Computed values

compound, space group, system, experimental value, method, theoretical smallest direct gap [eV]
GaAlPAs, P3m1, -, -, WC, 1.078
Ca2 Hg1 I2 O2, C2/m, on the lattice of Ca2HgO2Br2, -, MS2, 3.085
Br6 Mg1 Sb1 Tl1, P312, -, -, DD-RSH-CAM, 4.232
C4 Co1 K1 O4, I-4, -, -, HSE06, 5.168
BiInSe2Te, R-3m, -, -, r²SCAN+D3(BJ), 0.793
copper zinc gallium sulfide (Cu2ZnGa2S5), Cm, +1.2% biaxial strain in the (010) plane, -, HSE06, 1.663
alpha-GeSe, Pnma, +1.5% biaxial strain in the (001) plane, "unstrained GeSe (Pnma): smallest direct gap 1.15 eV (single crystal, room-temperature absorption)", LDA, 0.813
Br1 Ca1 Cl1, Cmmm, -, -, PBEsol, 4.711